## wurtzstannite Cu2HgGeS4, Sn at the Ge position (SnGe), 1 of 4 replaced
hybrid DFT (HSE06) results
theoretical largest energy gap near the Fermi level: 1.129 eV
theoretical E_LUMO − E_HOMO: 1.129 eV
expt.: undoped Cu2HgGeS4 (high-temperature orthorhombic, Pmn21): band gap = 1.6 eV

## trigonal Hf4ZrS6Se4 (No. 156), neutral Se-on-S antisite defect (SeS) (site 1 of 6), 45 atoms per supercell
r2SCAN+D3(BJ)-ATM results
theoretical largest energy gap near the Fermi level: 0.896 eV
theoretical E_LUMO − E_HOMO: 0.896 eV

## Na3PoF (Pm-3m)
TASK results
theoretical largest energy gap near the Fermi level: 4.044 eV
theoretical E_LUMO − E_HOMO: 4.044 eV

## delafossite AgAlO2 (R-3m), P substituting for O, 1 in 26
PBE0 results
remark: doubtful: the run may have ended in a false, metastable or unconverged electronic or spin state
theoretical largest energy gap near the Fermi level: 1.292 eV
theoretical E_LUMO − E_HOMO: 0.000 eV
expt.: undoped AgAlO2 (3-layer polytype, R-3m): band gap = 3.2 eV (powder, diffuse reflectance)

## rhombohedral Ga3Al5P2As6 (No. 160)
DFT (PBEsol) results
theoretical largest energy gap near the Fermi level: 1.049 eV
theoretical E_LUMO − E_HOMO: 1.049 eV

## monoclinic Cs6Fe2O5 (No. 8), Ba at the Cs position (BaCs) (18-fold site), 1 of 12 replaced
hybrid DFT (HSE06) results
theoretical largest energy gap near the Fermi level: 2.582 eV
theoretical E_LUMO − E_HOMO: 0.000 eV

## anatase-type stannic oxide (No. 141)
HSE06@PBE results
theoretical largest energy gap near the Fermi level: 3.329 eV
theoretical E_LUMO − E_HOMO: 3.329 eV
expt.: SnO2 (phase not stated): band gap = 3.6 eV (macroscopic bulk)

## orthorhombic YSc3In2N6 (No. 38), neutral missing N atom (VN) (next to 1 In and 5 Sc), 24 atoms per supercell
DFT (r2SCAN) results
theoretical largest energy gap near the Fermi level: 0.999 eV
theoretical E_LUMO − E_HOMO: 0.000 eV

## tetragonal niobium oxide phosphate (No. 129), vanadium at the Nb position, 1 of 4 replaced
hybrid DFT (HSE06) results
theoretical largest energy gap near the Fermi level: 3.170 eV
theoretical E_LUMO − E_HOMO: 3.170 eV

## chalcopyrite AIS (No. 122), Rh at the Ag position (RhAg), 12.5% Rh-doped
hybrid DFT (HSE06) results
theoretical largest energy gap near the Fermi level: 0.885 eV
theoretical E_LUMO − E_HOMO: 0.000 eV
total spin moment ms of the cell: 2 μ_B
highest spin moment of any atom: 1.444 μ_B
expt.: undoped AgInS2 (chalcopyrite, I-42d): band gap = 1.9 eV (direct, at unspecified low temperature, electroreflectance)

## chalcopyrite copper gallium selenide (No. 122)
N12 results
theoretical largest energy gap near the Fermi level: 0.336 eV
theoretical E_LUMO − E_HOMO: 0.336 eV
expt.: band gap = 1.73 eV (chalcopyrite, low temperature)

## rhombohedral GaBPAs (No. 160), neutral missing P atom (VP), 28-atom supercell, -1.2% in-plane biaxial strain, (0001)-oriented in the ordered crystal's frame
DFT (PBEsol) results
theoretical largest energy gap near the Fermi level: 0.624 eV
theoretical E_LUMO − E_HOMO: 0.000 eV

## monoclinic Rb2OsF2Br4 (No. 12)
hybrid DFT (HSE06) results
theoretical largest energy gap near the Fermi level: 2.162 eV
theoretical E_LUMO − E_HOMO: 2.162 eV
highest spin moment of any atom: 1.192 μ_B

## rhombohedral CoPtF6 (No. 148)
B3PW91 results
theoretical largest energy gap near the Fermi level: 3.396 eV
theoretical E_LUMO − E_HOMO: 3.396 eV
highest spin moment of any atom: 2.757 μ_B

## stannite Cu2CdSnS4 (I-42m), Gd substituting for Cd, 1 in 4
hybrid DFT (HSE06) results
theoretical largest energy gap near the Fermi level: 0.921 eV
theoretical E_LUMO − E_HOMO: 0.000 eV
expt.: undoped Cu2CdSnS4 (tetragonal, I-42m): band gap = 1.39 eV

## FrNa2Cu3P2 (R-3m), Cs substituting for Fr, 1 in 4
hybrid DFT (HSE06) results
theoretical largest energy gap near the Fermi level: 1.169 eV
theoretical E_LUMO − E_HOMO: 1.169 eV

## Ca2Al2O5 (Ima2), Ga substituting for Al (6-fold site), 1 in 8
ωB97X results
theoretical largest energy gap near the Fermi level: 10.22 eV
theoretical E_LUMO − E_HOMO: 10.22 eV

## cubic Au3TaSe4 (No. 215), vanadium at the Ta position, 1 of 4 replaced
DFT (PBEsol) results
theoretical largest energy gap near the Fermi level: 0.409 eV
theoretical E_LUMO − E_HOMO: 0.409 eV

## BaCO3 (Imm2)
SG4 results
theoretical largest energy gap near the Fermi level: 4.444 eV
theoretical E_LUMO − E_HOMO: 4.444 eV

## orthorhombic ordered In0.5Al0.5P (No. 39)
hybrid DFT (HSE06) results
theoretical largest energy gap near the Fermi level: 2.244 eV
theoretical E_LUMO − E_HOMO: 2.244 eV
expt.: In0.5Al0.5P (alloy, F-43m): smallest direct gap = 2.61 eV (film, 6e+17 carriers per cm³, p-type cladding layer in laser structure, photoreflectance)

## orthorhombic SrN6 (No. 70), neutral missing N atom (VN) (3-fold site), 56 atoms per supercell
PBE0 results
theoretical largest energy gap near the Fermi level: 3.591 eV
theoretical E_LUMO − E_HOMO: 2.172 eV
total spin moment ms of the cell: 1 μ_B
highest spin moment of any atom: 0.212 μ_B

## tetragonal ordered Hf0.5Zr0.5O2 (No. 88), neutral missing O atom (VO), 24 atoms per supercell
HSE06@PBE results
theoretical largest energy gap near the Fermi level: 3.388 eV
theoretical E_LUMO − E_HOMO: 1.864 eV

## orthorhombic Ga6AlAs7 (No. 44), neutral missing Ga atom (VGa) (site 3 of 3), 28 atoms per supercell
hybrid DFT (HSE06) results
theoretical largest energy gap near the Fermi level: 0.931 eV
theoretical E_LUMO − E_HOMO: 0.000 eV

## triclinic ordered PbS0.5Te0.5 (No. 2)
M06-SX results
theoretical largest energy gap near the Fermi level: 1.137 eV
theoretical E_LUMO − E_HOMO: 1.137 eV

## Hf3S3Se2Te, neutral missing Hf atom (VHf) (next to 5 S and 1 Se) in a sheet, 27 atoms per supercell
hybrid DFT (HSE06) results
theoretical largest energy gap near the Fermi level: 1.625 eV
theoretical E_LUMO − E_HOMO: 1.625 eV

## trigonal Zr2TiS2Se4 (No. 156)
r2SCAN+D3(BJ)-ATM results
theoretical largest energy gap near the Fermi level: 0.254 eV
theoretical E_LUMO − E_HOMO: 0.254 eV

## hexagonal ordered In0.25Ga0.75Se (No. 186), S at the Se position (SSe) (site 4 of 4), 1 of 24 replaced
HSE06+D3(BJ) results
theoretical largest energy gap near the Fermi level: 1.537 eV
theoretical E_LUMO − E_HOMO: 1.537 eV

## ordered AuBr0.5I0.5, Zn at the Au position (ZnAu) in a sheet, 25% Zn-doped
hybrid DFT (HSE06) results
theoretical largest energy gap near the Fermi level: 0.712 eV
theoretical E_LUMO − E_HOMO: 0.000 eV

## triclinic Cu2InAlSSe3 (No. 1), P at the S position (PS), 1 of 4 replaced
hybrid DFT (HSE06) results
theoretical largest energy gap near the Fermi level: 1.298 eV
theoretical E_LUMO − E_HOMO: 0.000 eV

## trigonal barium bromide (No. 157), La at the Ba position (LaBa) (site 1 of 2), 1 of 9 replaced
hybrid DFT (HSE06) results
theoretical largest energy gap near the Fermi level: 4.656 eV
theoretical E_LUMO − E_HOMO: 0.000 eV

## Pb2MoO5 (C2/m), H substituting for O (site 3 of 4), 1 in 20
hybrid DFT (HSE06) results
theoretical largest energy gap near the Fermi level: 2.183 eV
theoretical E_LUMO − E_HOMO: 2.183 eV
total spin moment ms of the cell: 1 μ_B
expt.: undoped Pb2MoO5 (C2/m): band gap = 4.25 eV (single crystal, optical absorption edge)

## RbLi2SbBr6 (R-3), Cd substituting for Sb, 1 in 4
r2SCAN+rVV10 results
theoretical largest energy gap near the Fermi level: 3.364 eV
theoretical E_LUMO − E_HOMO: 0.000 eV